Q: What does EAM (force field) give for AlMo5W3 (Imm2) (remark: without LO-TO splitting)?
A: The highest zone-center phonon frequency is 293 cm⁻¹.

Task: estimate the SevenNet-l3i5 (machine-learned potential) result for Cl1 F1 N4 Sr4 (C2).
Answer: volume 20.1 Å³ per atom

Task: estimate the DFT-PBEsol result for Hf2 Ni1 Pt1 Si4 (Pm) ((001) in-plane biaxial strain of -0.75%).
Answer: volume 14.6 Å³ per atom

Task: estimate the r2SCAN+D3(BJ) result for S1 Se5 Sn1 Zr2 (P3m1).
Answer: density 5.307 g/cm³, mean distance to the nearest neighbour 2.667 Å, lattice constant a 3.778 Å and mean distance from the Zr site to its 6 nearest neighbours 2.663 Å

Q: What does DFT-r2SCAN give for Cd1 Pb1 S6 Sn4 (P2/m) (under 4 GPa pressure)?
A: The volume is 22.9 Å³ per atom.

Q: What does rev-vdW-DF2 give for NbPt3S8 (P-3m1) (+2.4% biaxial strain in the (0001) plane)?
A: The volume is 19.0 Å³ per atom.

Task: estimate the PBEsol+DMFT result for Co2 Sn3 (P6_3/mmc).
Answer: largest lasting moment of a d shell in the paramagnet 0.197 μB, largest instantaneous moment of a d shell 1.376 μB and mass enhancement of the quasiparticles 1.433

Task: estimate the DFT (LDA) result for Ti2CdBr4 (C2/m).
Answer: calculated band gap 0.00 eV

Q: What does optPBE-vdW give for Ca4Se3 (R-3m)?
A: The volume is 29.3 Å³ per atom.

Task: estimate the rVV10 result for C4H4I2ZnN2 (C2/c) (lattice fixed to that of C4H4I2HgN2).
Answer: hole mass (harmonic mean over directions) 0.733 m_e

Q: What does DFT-PBEsol give for Cd1 Hf1 O6 Sc2 (P-6m2)?
A: The volume is 13.2 Å³ per atom.

Q: What does mTASK give for BaSiP2O8 (C2/m) (remark: doubtful)?
A: The hole mass (harmonic mean over directions) is 1.997 m_e.

Task: estimate the DFT-HSE06 result for PbRhF6 (R-3m) (on the lattice of BaRhF6).
Answer: largest spin moment on one atom 0.755 μB

Task: estimate the DFT-r2SCAN result for Al6P3AsSb2 (P3m1).
Answer: density 3.349 g/cm³, mean distance to the nearest neighbour 2.434 Å, lattice constant a 4.055 Å, lattice constant c 19.96 Å and mean distance from the Al site to its 4 nearest neighbours 2.491 Å

Q: What does optB88-vdW give for α-rhombohedral boron (biaxially strained by +2.4% in the (11-20) plane, cell otherwise fixed)?
A: The hole mass (harmonic mean over directions) is 0.317 m_e.
As measured, unstrained B (β-rhombohedral, R-3m) has a hole mass of 1.8 m_e.

Q: What does r2SCAN+D3(BJ) give for Hf1 S1 Te5 Zr2 (Cm) ((001) in-plane biaxial strain of +1%)?
A: The longest distance from Te to its first shell of neighbours is 2.931 Å and the strain normal to the (001) plane is -0.723 %.

Task: estimate the DFT-r2SCAN result for Al2 La3 O9 Ti1 (P-3m1) ((11-20) in-plane biaxial strain of -3%).
Answer: volume 10.9 Å³ per atom

Task: estimate the B1WC result for Cd1 Hg2 O3 (Cmc2_1) (lattice fixed to that of Hg2ZnO3) (remark: doubtful).
Answer: calculated band gap 0.84 eV

Q: What does Stillinger-Weber (force field) give for Cd2Zn4SeTe5 (P3m1)?
A: The volume is 29.1 Å³ per atom.

Q: What does GFN1-xTB (tight binding) give for ordered AgCl0.5I0.5 (P3m1) ([11-20] axis strained uniaxially by +1%)?
A: The energy relative to the unstrained cell is 0.236 meV/atom and the uniaxial stress, positive in tension is 0.237 GPa.

Q: What does rVV10 give for palladium(II) selenide (R-3m)?
A: The volume is 20.5 Å³ per atom.
Experimentally, PdSe (P42/mbc) has a volume of 19.50 Å³/atom (153 K, diffraction).

Task: estimate the DFT-r2SCAN result for Co1 Ta1 W6 (P4/mmm).
Answer: net magnetic moment 0.26 μB per atom

Q: What does DFT-HSE06 give for Fe5WSi4 (P4/mmm)?
A: The formation energy is 0.14 eV per atom.

Q: What does DFT-PBEsol give for Ag5Ge (Amm2)?
A: The formation energy is 0.05 eV per atom.